compound, space group, system, functional, result, measured
tungsten ditelluride (WTe2), -, "2D sheet, under an in-plane biaxial strain of +1%", WC, electron affinity 3.82 eV, -
trigonal Co2Ag3Cu11, P3m1, "ε_[0001] = -2.4%, uniaxial", GGA-PBEsol, density of states within about 0.4 eV of the Fermi level 0.480 states/eV per atom; spin polarisation near the Fermi level -37.38 %; largest spin moment on one atom 1.618 μB, -
GaAlBN3, P3m1, -, mBJ, theoretical band gap 4.22 eV, -
trigonal NaLiS2, P-3m1, -, GGA-PBEsol, formation energy -0.87 eV per atom, -
tetragonal RbCuTiN2, P-4m2, -, r²SCAN, volume 16.7 Å³ per atom, -
Li2PbTiO4, I-4m2, at 4 GPa, GGA-PBEsol, volume 11.9 Å³ per atom, -
face-centered cubic gold, -, -, LAK, density of states within about 0.2 eV of the Fermi level 0.280 states/eV per atom; mean Fermi velocity 14.23 10⁵ m/s; shear modulus (Hill average) 11.59 GPa; Young's modulus (Hill average) 33.48 GPa; elastic constant C11 110.2 GPa; elastic constant C12 95.62 GPa, "shear modulus 27 GPa (approximate value), Young's modulus 78 GPa (293 K), C11 186 GPa (single crystal, 298 K, adiabatic), C12 157 GPa (fcc, single crystal, 298 K)"
monoclinic Zn2SiGeAs4, Pc, -, GGA-PBEsol, volume 21.9 Å³ per atom, -
TaSbI, P3m1, -, PBE+D3(BJ), volume 25.7 Å³ per atom, -
cubic triiron silicide (Fe3Si), Fm-3m, -, RPBE, density of states within about 0.2 eV of the Fermi level 0.756 states/eV per atom; mean Fermi velocity 2.868 10⁵ m/s; spin polarisation near the Fermi level -17.15 %; largest spin moment on one atom 2.568 μB, ordered moment 2.4 μB (for Fe)
orthorhombic Au4GeSiSb4, Amm2, -, GGA-PBE, formation energy 0.18 eV per atom, -
trigonal Ag9InAuBi, P3m1, -, PET-OMAD-S (machine-learned potential), shear modulus (Hill average) 25.63 GPa; Young's modulus (Hill average) 70.74 GPa; elastic constant C11 137.5 GPa; elastic constant C12 82.06 GPa; elastic constant C13 75.09 GPa; elastic constant C33 142.5 GPa, -